ordered Sc0.5In0.5N (space group R-3m) was studied in LDA, where its me* equals 0.69 mₑ.
Within PET-OMAD-S (machine-learned potential), C1 Cl1 La1 N2 (space group P2_1/m) ((001) biaxial strain, ε = +3%) is found to have an energy difference ΔE with respect to the unstrained lattice of 11.69 meV/atom and an average in-plane stress (tensile positive) of 3.727 GPa.
Hg5S3Te2 (space group R3m) was studied in Stillinger-Weber (force field), where its elastic stiffness constant C44 equals 17.04 GPa, its Poisson's ratio (Voigt–Reuss–Hill average) equals 0.358, its longitudinal acoustic velocity (polycrystalline average) equals 3.068 km/s, its isotropic aggregate VS equals 1.442 km/s and its ΘD (elastic) equals 158.9 K.
Within GLLB-SC, Al1 Au1 Cl4 (space group C2/m) (P = 4 GPa) (remark: doubtful) is found to have a hole effective mass (harmonic mean over directions) of 2.282 mₑ.
Within GGA-PBEsol, PbB2SnO6 (space group R-3) is found to have a theoretical band gap of 3.26 eV.
Within GGA-PBE, B1 TiC is found to have a V/N of 10.2 Å³ per atom. Experiment gives it a volume of 10.13 Å³/atom (diffraction).
Within LDA, In2 S3 (space group R-3c) is found to have a ΔE (vs. I41/amd phase) of 0.03 meV/atom.
Within PBE0+D3(BJ), Al2 Bi1 O6 Sc1 (space group P2_1/c) (in the LuScAl2O6 lattice) is found to have a theoretical band gap of 3.83 eV.
Within PBE0@PBE, K1 Li1 Nb2 O6 (space group R3) is found to have a theoretical band gap of 5.18 eV.
Within MACE-MPA-0 (machine-learned potential), Nb3RuN4 (space group P3m1) (-0.75% biaxial strain in the (0001) plane) (remark: doubtful: it relaxed to a cell whose proportions differ from the given one's by over 8%) is found to have an energy difference ΔE with respect to the unstrained lattice of 1.069 meV/atom and an average in-plane stress (tensile positive) of -2.167 GPa.
Within GGA-PBEsol, O3 Y2 (space group P6/mmm) (remark: without LO-TO splitting) is found to have a maximum zone-center phonon frequency (no LO-TO splitting) of 645 cm⁻¹. As measured, O3 Y2 (Ia-3) has a highest zone-centre phonon of 592 cm⁻¹ (powder, Raman).
Within GGA-PBE, C3 Hf1 Ta2 (space group P-3m1) is found to have an a-axis length of 3.203 Å, a cell length c of 7.842 Å, a crystal density of 13.73 g/cm^3 and an average nearest-neighbor distance ⟨dNN⟩ of 2.256 Å.
Heusler TiCo2Mn (space group Fm-3m) was studied in GGA-PBEsol, where its total magnetic moment per atom equals 1.22 Bohr magnetons per atom.
Within HSE, 1T-WS2 (space group P-3m1) is found to have a theoretical band gap of 0.00 eV. When WS2 (layered hexagonal) is measured, the band gap is 1.35 eV (indirect, bulk).
Hg5STe4 (space group R3m) was studied in Stillinger-Weber (force field), where its V/N equals 31.7 Å³ per atom.
FeCo3S8 (space group R-3) was studied in PBE+U, where its total magnetic moment per atom equals 0.42 Bohr magnetons per atom.
B2 MnPt (space group Pm-3m) was studied in LDA, where its V/N equals 13.7 Å³ per atom. In experiments on MnPt (P4/mmm), the volume is 14.66 Å³/atom (diffraction).
Hg2 Te3 Zn1 (space group Imm2) ((010) biaxial strain, ε = +1.5%) was studied in LDA, where its largest Zn–ligand distance in the first coordination shell equals 2.653 Å and its out-of-plane strain normal to (010) equals -1.312 %.
Within GW (G0W0@PBE), t-ZrO2 is found to have a theoretical band gap of 5.55 eV. Experimentally, it has a band gap of 5.8 eV (tetragonal).
Sr2SnHfO6 (space group P4/mmm) (at 8 GPa) was studied in GGA-PBEsol, where its V/N equals 13.0 Å³ per atom.
Al1 As3 Ga5 P3 (space group Pm) ((010) biaxial strain, ε = +3.6%) was studied in GGA-PBE, where its a-axis length equals 5.816 Å, its unit-cell edge length b equals 3.919 Å, its cell length c equals 12.36 Å, its crystal density equals 4.086 g/cm^3, its average nearest-neighbor distance ⟨dNN⟩ equals 2.451 Å and its minimum distance from As to its nearest neighbors equals 2.486 Å.
Within SevenNet-l3i5 (machine-learned potential), Au1 Th1 (space group Cmcm) ((001) biaxial strain, ε = -3%) is found to have an energy difference ΔE with respect to the unstrained lattice of 9.897 meV/atom and an average in-plane stress (tensile positive) of -1.942 GPa.
Within GGA-PBEsol, a sheet of MgPbO2 (-1.5% biaxial strain in its plane) is found to have an average nearest-neighbor distance ⟨dNN⟩ of 2.061 Å, an out-of-plane distance between the outermost atoms of 1.597 Å, a minimum distance from O to its nearest neighbors of 1.982 Å and a largest O–ligand distance in the first coordination shell of 1.982 Å.
O9 Pb3 Ti2 Zr1 (space group P4mm) ((001) biaxial strain, ε = +2%) was studied in SevenNet-l3i5 (machine-learned potential) (remark: doubtful: it relaxed to a cell whose proportions differ from the given one's by over 8%), where its energy difference ΔE with respect to the unstrained lattice equals 2.534 meV/atom and its average in-plane stress (tensile positive) equals 1.376 GPa.